Computed values

compound & space group & system & method & remark & result & measured \\
\hline
CaSnO3 & R-3 & - & DFT-LDA & doubtful: it includes the strain energy of another functional's geometry & formation enthalpy -2.66 eV atom⁻¹ & - \\
D03 Fe$_{3}$Ga & - & - & SevenNet-l3i5 (machine-learned potential) & without LO-TO splitting & top zone-centre optical mode 238 cm⁻¹ & - \\
TaMo$_{2}$C$_{3}$ & P$\bar{6}$m2, hexagonal & - & HSE06 hybrid DFT & doubtful: it includes the strain energy of another functional's geometry & formation enthalpy -0.20 eV atom⁻¹ & - \\
In$_{2}$AlGaTe$_{2}$Se$_{2}$ & P1, triclinic & - & DFT (PBEsol) & - & average volume per atom 27.6 A^3/atom & - \\
K3Bi3Te2SSe3 & Cm & - & optB88-vdW & - & formation enthalpy -0.81 eV atom⁻¹ & - \\
lutetia & Pbcn, orthorhombic & - & SCAN+rVV10 & - & calculated E$_{g}$^dir 4.531 eV & Lu2O3 (Ia-3): band gap = 5.79 eV (optical spectra) \\
Ba$_{3}$Ca$_{3}$Bi$_{2}$SbH$_{3}$ & R32, rhombohedral & - & B1WC & - & average volume per atom 28.0 A^3/atom & - \\
Cd$_{5}$SeTe$_{4}$ & I$\bar{4}$, tetragonal & - & DFT (PBEsol) & - & K$_{0}$ 43 GPa & - \\
AgPt$_{3}$ & Pmmm, orthorhombic & - & PET-MAD-S 1.6 (machine-learned potential) & - & formation enthalpy 0.01 eV atom⁻¹ & - \\
Cd$_{4}$Hg$_{2}$STe$_{5}$ & P3m1, trigonal & +2% biaxial strain in the (0001) plane, other dimensions held & DFT (PBEsol) & without LO-TO splitting & top zone-centre optical mode 251 cm⁻¹ & - \\
Ti6PdSb & Pm-3 & - & DFT (PBEsol) & - & calculated band gap 0.00 eV & - \\
SrYPtGa & Amm2, orthorhombic & - & WC & - & formation enthalpy -0.73 eV atom⁻¹ & - \\
Yb$_{2}$ScInO & P4/mmm, tetragonal & - & r2SCAN meta-GGA & - & lowest zone-center optical phonon frequency (negative if imaginary) 87.09 cm⁻¹ & - \\
cubic CaSiO3 perovskite & Pm-3m & -1% uniaxial strain along [001] & DFT (PBEsol) & - & lowest zone-center optical phonon frequency (negative if imaginary) 220.4 cm⁻¹; mean electronic dielectric constant ε$_{∞}$ 3.826; long-wavelength index of refraction (isotropic average) 1.956; birefringence (n$_{e}$ − n$_{o}$) -0.005 & unstrained CaSiO3 (wollastonite, P-1): refractive index = 1.632 (at 589 nm, single listed value), size of the birefringence = 0.0135 (single crystal, average value for the natural mineral) \\
ScRhFeCd & F$\bar{4}$3m, cubic & - & PET-OMat-S (machine-learned potential) & - & formation enthalpy -0.17 eV atom⁻¹ & - \\
MnPt$_{3}$ & Pm$\bar{3}$m, cubic & on the lattice of MnFe3 & PBEsol+DMFT & - & largest screened d-shell local moment in the paramagnetic phase 3.552 μ_B; largest instantaneous d-shell magnetic moment 3.723 μ_B & - \\
Rh3Pt6Zn2Cd & C2/m & - & DFT (PBEsol) & - & electronic density of states near the Fermi level (within about 0.4 eV) 0.765 states/eV per atom; polycrystalline shear modulus in the Voigt-Reuss-Hill approximation 95.69 GPa; VRH-averaged elastic modulus E 253.6 GPa; maximum zone-centre phonon frequency ω$_{max}$ of the modelled cell 222.7 cm⁻¹; ΔH$_{mix}$ relative to RhPt$_{2}$Zn (Cmmm) and RhPt$_{2}$Cd (Cmmm) 5.181 meV atom⁻¹; Poisson's ratio (Hill) 0.325 & - \\
MnCaSe$_{2}$ & R$\bar{3}$m, rhombohedral & - & PBEsol+DMFT & not the ground state & largest screened d-shell local moment in the paramagnetic phase 4.815 μ_B; largest instantaneous d-shell magnetic moment 4.834 μ_B & - \\
calcium zinc oxysulfide & P6$_{3}$mc, hexagonal & +0.75% uniaxial strain along [11-20] & DFT (PBEsol) & - & average volume per atom 17.0 A^3/atom & - \\
ScZrZn$_{6}$ & P$\bar{6}$m2, hexagonal & - & DFT (PBEsol) & - & calculated band gap 0.00 eV & - \\
Al$_{6}$P$_{3}$As$_{2}$Sb & P$\bar{4}$m2, tetragonal & - & HISS & - & calculated band gap 1.48 eV & - \\
cesium hydrosulfide & P2$_{1}$/m, monoclinic & on the lattice of RbHS & HISS+SOC & - & calculated E$_{g}$^dir 4.809 eV & - \\
CoAlGe & P4/nmm, tetragonal & -1% biaxial strain in the (110) plane & PET-OMat-S (machine-learned potential) & - & lowest zone-center optical phonon frequency (negative if imaginary) 134.6 cm⁻¹ & - \\
Mg2SbAsO6 & Cmcm & - & mBEEF & - & formation enthalpy -2.16 eV atom⁻¹ & - \\
Mg3RuNi2In3 & P-62m & - & r2SCAN meta-GGA & - & average volume per atom 17.1 A^3/atom & - \\
Nb$_{2}$Pd$_{3}$ & Immm, orthorhombic & -1.5% uniaxial strain along [010] & HSEsol+SOC & - & calculated band gap 0.00 eV & - \\
PbB2ZrS5O & P1 & - & SevenNet-l3i5 (machine-learned potential) & - & polycrystalline shear modulus in the Voigt-Reuss-Hill approximation 14.35 GPa; VRH-averaged elastic modulus E 37.35 GPa; maximum zone-centre phonon frequency ω$_{max}$ of the modelled cell 1180 cm⁻¹; ΔH$_{mix}$ relative to PbB$_{2}$ZrO$_{6}$ (R$\bar{3}$) and PbB$_{2}$ZrS$_{6}$ (R$\bar{3}$) 15.66 meV atom⁻¹; Poisson's ratio (Hill) 0.301; isotropic aggregate V$_{P}$ 3.580 km/s & - \\
Ti$_{3}$SeS & Cmcm, orthorhombic & - & GFN1-xTB (tight binding) & - & electronic density of states near the Fermi level (within about 0.2 eV) 2.484 states/eV per atom & - \\
Re2SSeTe2 & R3m & - & r2SCAN+rVV10 & - & electronic density of states near the Fermi level (within about 0.2 eV) 0.529 states/eV per atom; degree of spin polarisation around E$_{F}$ 70.60 %; highest spin moment of any atom 1.000 μ_B & - \\
Al5InAs6 & P-31m & -3% uniaxial strain along [1-100], other dimensions held & r2SCAN meta-GGA & - & average nearest-neighbor distance 2.603 angstrom; shortest Al–neighbor distance in the first coordination shell 2.573 angstrom; distance from Al to its farthest first-shell neighbor 2.697 angstrom & - \\
AuGaTe2 & P1 & -0.5% biaxial strain in the (001) plane & r2SCAN+D3(BJ) & - & cell length a 4.317 angstrom; b 7.461 angstrom; lattice parameter c 8.185 angstrom; theoretical density 7.407 g/cc; average nearest-neighbor distance 2.574 angstrom; shortest Au–neighbor distance in the first coordination shell 2.502 angstrom & - \\
YNbGa & P4/nmm, tetragonal & on the lattice of YNbSi & rev-vdW-DF2 & - & electronic density of states near the Fermi level (within about 0.2 eV) 0.813 states/eV per atom & - \\